{"compound": "CaTiO3 (calcium titanium trioxide)", "space_group": "P4mm", "method": "HSE", "calculated energy gap [eV]": 3.87, "experimental value": "CaTiO3 (Pnma): band gap = 3.24 eV (powder, diffuse reflectance)"}
{"compound": "tetragonal PbTiO3", "space_group": "P4mm", "system": "-2% biaxial strain in the (001) plane", "method": "PBE0", "calculated energy gap [eV]": 3.69}
{"compound": "ordered Zr0.75Hf0.25O2", "space_group": "R-3m", "system": "at 20 GPa", "method": "GGA-PBE", "calculated energy gap [eV]": 3.60}
{"compound": "Ba2SnTiO6", "space_group": "P4/mmm", "system": "+3% uniaxial strain along [100], other dimensions held", "method": "GGA-PBE", "calculated energy gap [eV]": 1.38}
{"compound": "ordered Sn0.5Si0.5O2", "space_group": "P2", "system": "+1% biaxial strain in the (001) plane", "method": "HSE06@PBE", "calculated energy gap [eV]": 4.44}
{"compound": "InAuSb2", "space_group": "P-4m2", "system": "on the lattice of InGaSb2", "method": "HSE", "calculated energy gap [eV]": 0.00}
{"compound": "Al3Ta3N8", "space_group": "P-6", "system": "at 15 GPa", "method": "HSE06@PBE", "calculated energy gap [eV]": 2.02}
{"compound": "Zr2Cu", "space_group": "I4/mcm", "method": "LAK", "calculated energy gap [eV]": 0.00, "experimental value": "Zr2Cu (I4/mmm): band gap = 0 eV (a metal, no gap)"}
{"compound": "ordered HfS0.5Se1.5", "space_group": "P3m1", "system": "+2.4% uniaxial strain along [11-20]", "method": "DFT-LDA", "calculated energy gap [eV]": 0.21, "experimental value": "unstrained HfS0.5Se1.5 (alloy, P-3m1): band gap = 1.35 eV (300 K, optical absorption edge)"}
{"compound": "Mg4GeSiO8", "space_group": "F-43m", "method": "WC", "calculated energy gap [eV]": 3.94}
{"compound": "CsAlO2 (caesium aluminate)", "space_group": "Fd-3m", "system": "-1% biaxial strain in the (001) plane", "method": "HSE06@PBE", "calculated energy gap [eV]": 6.27}
{"compound": "WHfS4", "space_group": "P-3m1", "method": "HSE", "calculated energy gap [eV]": 0.00}
{"compound": "HfTiSnSiO8", "space_group": "I-4m2", "system": "at 4 GPa", "method": "HSE", "calculated energy gap [eV]": 4.36}
{"compound": "Sn2Mg3As2O2", "space_group": "I4/mmm", "method": "HSE", "calculated energy gap [eV]": 0.00}
{"compound": "Zn6SSe5", "space_group": "Cm", "method": "PBE0", "calculated energy gap [eV]": 3.06}
{"compound": "ordered Hf0.8Zr0.2Se2", "space_group": "P-3m1", "method": "rev-vdW-DF2", "calculated energy gap [eV]": 0.32}
{"compound": "MnFe2Al", "space_group": "I4/mmm", "system": "at 12 GPa", "method": "GGA-PBEsol", "remark": "doubtful: the gap is so narrow that the bands may be crossed or inverted", "calculated energy gap [eV]": 0.08}
{"compound": "ZrMo3Fe3Si6", "space_group": "Cmm2", "system": "at 20 GPa", "method": "r²SCAN", "remark": "not the ground state", "calculated energy gap [eV]": 0.00}
{"compound": "ordered In0.25Ga0.75Se", "space_group": "P3m1", "method": "HSE06@PBE", "calculated energy gap [eV]": 1.31}
{"compound": "MgSnAs2", "space_group": "Ima2", "method": "r²SCAN", "calculated energy gap [eV]": 0.00}
{"compound": "GaBNP", "space_group": "P3m1", "system": "on the lattice of AlBNP", "method": "GGA-PBEsol", "calculated energy gap [eV]": 0.53}
{"compound": "Ag5NS4Cl2", "space_group": "Amm2", "method": "GGA-PBE", "calculated energy gap [eV]": 0.38}
{"compound": "ordered GaTe0.5Se0.5", "space_group": "P-6m2", "system": "at 2 GPa", "method": "HSE06@PBE", "calculated energy gap [eV]": 0.79, "experimental value": "GaTe0.5Se0.5 (alloy, monoclinic, C2/m): band gap = 1.8 eV (nanostructure, photoluminescence)"}
{"compound": "Si2N2O (disilicon dinitride oxide)", "space_group": "Cmc21", "system": "+0.5% biaxial strain in the (001) plane", "method": "PBE0@PBE", "calculated energy gap [eV]": 7.07}
{"compound": "SnGe9", "space_group": "Imm2", "system": "-3% biaxial strain in the (100) plane", "method": "GFN1-xTB (tight binding)", "calculated energy gap [eV]": 0.00, "experimental value": "Ge0.9Sn0.1 (alloy, Fd-3m): smallest direct gap = 0.53 eV (film, 59 nm, 82 K, photovoltage spectroscopy)"}
{"compound": "AgAuF4 (silver tetrafluoroaurate)", "space_group": "I4/mcm", "method": "revTPSS", "calculated energy gap [eV]": 0.93}
{"compound": "Mo6InS8", "space_group": "R-3", "system": "-0.75% biaxial strain in the (0001) plane", "method": "RPBE", "calculated energy gap [eV]": 0.00}
{"compound": "SnGeSi2O8", "space_group": "Pmmm", "system": "+1.5% uniaxial strain along [010]", "method": "AM05", "calculated energy gap [eV]": 2.17}
{"compound": "ideal β-cristobalite silicon(IV) oxide", "method": "GW (G0W0@PBE)", "calculated energy gap [eV]": 8.46, "experimental value": "SiO2 (phase not stated): band gap = 9.0 eV (300 K)"}
{"compound": "ordered Zr0.5Hf0.5O2", "space_group": "P21", "method": "r2SCANh", "calculated energy gap [eV]": 5.12}
{"compound": "ZrGe2SiO8", "space_group": "C2", "system": "+3% biaxial strain in the (001) plane", "method": "HSE06@PBE", "calculated energy gap [eV]": 6.28}
{"compound": "YScGaN3", "space_group": "I4mm", "method": "PBEsol0", "calculated energy gap [eV]": 2.07}